ZnCd₂Mg₂Se₅ [#44] by HSE06 → atomic volume 27 Å³ per atom
AgLi₄Y [#216] by PET-OMat-S (machine-learned potential) → atomic volume 19 Å³ per atom
BaO3 [Aea2] by optB88-vdW → atomic volume 17 Å³ per atom
CaNb₂O₆ (calcium metaniobate) [#12], +0.5% biaxial strain in the (001) plane by HSEsol → atomic volume 13 Å³ per atom; vs measured: unstrained CaNb2O6 (Pbcn): volume = 12.41 Å³/atom (diffraction)
BaSr2S3 [Immm] by r²SCAN → atomic volume 31 Å³ per atom
ThCaI₂Br₄ [#5] by r2SCAN+D4 → atomic volume 39 Å³ per atom
Lu2Te3 [P21/m] by PBEsol → atomic volume 32 Å³ per atom
Al₄AgNi₂Ru [#123] by HSE06 → atomic volume 13 Å³ per atom